When ordered Mo<sub>0.75</sub>W<sub>0.25</sub> (space group Fm-3m) is calculated with WC (remark: doubtful: it includes the strain energy of another functional's geometry), the mixing enthalpy (reference states: Mo and W, both in space group Im-3m) is -5.341 meV per atom.

We ran DFT (PBE) on AgCu<sub>2</sub>Ni (space group I4/mmm) (remark: doubtful) and found that its DOS near E<sub>F</sub> (about ±0.2 eV) is 0.432 states/eV per atom.

We ran DFT-LDA on L12 Al<sub>3</sub>Sc (10 GPa) and found that its lowest zone-center optical phonon frequency (negative if imaginary) is 281.0 cm^-1.

We ran DFT (PBEsol) on Sc4As3P (space group Pm-3m) and found that its shear modulus (VRH average) is 59.34 GPa, its Young's modulus (Voigt–Reuss–Hill average) is 147.5 GPa, its highest Γ-point phonon frequency of the simulation cell is 274.9 cm^-1, its E<sub>mix</sub> (ref. ScAs and ScP, both Fm-3m) is 8.912 meV per atom, its Hill-averaged Poisson ratio is 0.243 and its polycrystalline P-wave velocity is 6.122 km/s.

We ran DFT (PBEsol) on antiperovskite AlCTi<sub>3</sub> and found that its formation energy is -0.64 eV per atom.

As measured, CsI (Pm-3m) has a band gap of 6.2 eV. When NaCl-type CsI is calculated with GW (G0W0@PBE), the calculated E<sub>g</sub> (direct) is 6.179 eV.

Experimentally, unstrained CSi (3C, F-43m) has a hole mass of 0.45 m_e. When 3C-CSi (space group F-43m) (under uniaxial strain of +2% in the [110] direction) is calculated with PBE+D3(BJ), the orientationally averaged effective hole mass (harmonic average) is 0.507 m_0, the energy difference ΔE with respect to the unstrained lattice is 5.827 meV per atom and the tension-positive uniaxial stress is 8.992 GPa.

In the lab, CdSe (F-43m) shows a band gap of 1.7 eV (zincblende, 300 K). When zinc blende CdSe is calculated with HSE06 hybrid DFT, the calculated band-gap energy is 1.24 eV.

We ran DFT (PBEsol) on A15 GaNb<sub>3</sub> and found that its DOS near E<sub>F</sub> (about ±0.4 eV) is 1.271 states/eV per atom and its highest Γ-point phonon frequency of the simulation cell is 202.1 cm^-1.

When ordered Al<sub>0.5</sub>In<sub>0.5</sub>N (space group R-3m) is calculated with revPBE, the formation energy is -0.14 eV per atom.

When WMoIrPt (space group Pmm2) is calculated with rVV10, the calculated band-gap energy is 0.00 eV.

Experiment gives unstrained SZn (P63mc) a volume of 19.81 Å³/atom (diffraction). We ran DFT (PBE) on wurtzite SZn (space group P6<sub>3</sub>mc) (under uniaxial strain of +2.4% in the [0001] direction) and found that its atomic volume is 20.5 A^3/atom.

We ran DFT-LDA on B2 MgRh and found that its DOS near E<sub>F</sub> (about ±0.4 eV) is 0.783 states/eV per atom, its shear modulus (VRH average) is 67.42 GPa, its Young's modulus (Voigt–Reuss–Hill average) is 174.5 GPa, its elastic stiffness constant C<sub>11</sub> is 203.3 GPa, its elastic stiffness constant C<sub>12</sub> is 110.2 GPa and its elastic stiffness constant C<sub>44</sub> is 86.40 GPa.

We ran PET-OMAD-S (machine-learned potential) on Zn2SeS (space group P-4m2) and found that its atomic volume is 20.7 A^3/atom.

We ran DFT (PBEsol) on ordered Sc<sub>0.5</sub>In<sub>0.5</sub>N (space group R3m) and found that its B<sub>0</sub> is 142 GPa.

When MgCdS2 (space group P3m1) (-1.5% uniaxial strain along [0001]) is calculated with PBE0@PBE, the calculated band-gap energy is 3.73 eV.